Calculated properties

Within r²SCAN, NbV5 (space group P-3m1) is found to have a largest atomic moment of 1.30 μB, a magnetisation of 0.00 T, a size of the spin polarisation at Fermi level of 0.00 % and a lead of parallel spins over the best other order of -63 meV per magnetic atom. Na2CuFeO4 (space group P2/m) was studied in HSE06 (remark: the magnetic order is undecided), where its largest atomic moment equals 3.78 μB, its magnetisation equals 0.56 T and its lead of parallel spins over the best other order equals 80 meV per magnetic atom. Within r2SCAN+rVV10, Na2VS2F (space group P-3m1) (remark: the magnetic order is undecided) is found to have a largest atomic moment of 1.64 μB and a magnetisation of 0.00 T. TbScTe (space group P4/nmm) was studied in r2SCAN+rVV10 (remark: 4f moments left out; the magnetic order is undecided), where its largest atomic moment equals 0.47 μB, its magnetisation equals 0.00 T, its size of the spin polarisation at Fermi level equals 0.00 % and its lead of parallel spins over the best other order equals -2 meV per magnetic atom. Na2Mn(SO4)2 (space group C2/c) was studied in r2SCAN+U, where its largest atomic moment equals 4.28 μB, its magnetisation equals 0.00 T and its lead of parallel spins over the best other order equals -3 meV per magnetic atom. TmMn6Si6 (space group P6/mmm) was studied in r²SCAN (remark: 4f moments left out), where its largest atomic moment equals 2.23 μB, its magnetisation equals 0.00 T, its size of the spin polarisation at Fermi level equals 0.00 % and its lead of parallel spins over the best other order equals -15 meV per magnetic atom. Tm2GaSi (space group P21/m) was studied in r²SCAN (remark: 4f moments left out; the magnetic order is undecided), where its largest atomic moment equals 0.04 μB, its magnetisation equals 0.03 T and its size of the spin polarisation at Fermi level equals 9 %. Experiment gives CeRu2Ge2 (I4/mmm) an ordered moment of 1.96 μB (for Ce) and a saturation moment per atom of 0.43 μB. Within r²SCAN, CeRu2Ge2 (space group I4/mmm) is found to have a largest atomic moment of 0.90 μB, a magnetisation of 0.12 T, a size of the spin polarisation at Fermi level of 32 % and a lead of parallel spins over the best other order of 12 meV per magnetic atom. Ba3OsN3 (space group P6_3/m) was studied in r²SCAN, where its largest atomic moment equals 0.50 μB, its magnetisation equals 0.00 T and its lead of parallel spins over the best other order equals -52 meV per magnetic atom. Within r²SCAN, L21 Co2ZnGe is found to have a largest atomic moment of 0.76 μB, a magnetisation of 0.00 T, a size of the spin polarisation at Fermi level of 0.00 % and a lead of parallel spins over the best other order of -34 meV per magnetic atom. Mn2RhGe3 (space group Cmmm) was studied in r²SCAN, where its largest atomic moment equals 2.86 μB, its magnetisation equals 0.00 T, its size of the spin polarisation at Fermi level equals 0.00 % and its lead of parallel spins over the best other order equals -68 meV per magnetic atom. Ni2Ru (space group Immm) was studied in r²SCAN, where its largest atomic moment equals 0.87 μB, its magnetisation equals 0.68 T, its size of the spin polarisation at Fermi level equals 14 % and its lead of parallel spins over the best other order equals 24 meV per magnetic atom. Within r²SCAN, Sc2Mo (space group I4/mmm) is found to have a largest atomic moment of 0.65 μB, a magnetisation of 0.00 T, a size of the spin polarisation at Fermi level of 0.00 % and a lead of parallel spins over the best other order of -20.2 meV per magnetic atom. CrP2O7 (space group P-1) was studied in r2SCAN+U, where its largest atomic moment equals 1.74 μB, its magnetisation equals 0.18 T and its lead of parallel spins over the best other order equals 10 meV per magnetic atom. Within r2SCAN+U, LaMo2O6 (space group P21) is found to have a largest atomic moment of 1.05 μB, a magnetisation of 0.00 T and a lead of parallel spins over the best other order of -3 meV per magnetic atom. La2Co2Ge2N (space group C2/m) was studied in r²SCAN (remark: the magnetic order is undecided), where its largest atomic moment equals 1.09 μB, its magnetisation equals 0.22 T, its size of the spin polarisation at Fermi level equals 19 % and its lead of parallel spins over the best other order equals 4 meV per magnetic atom.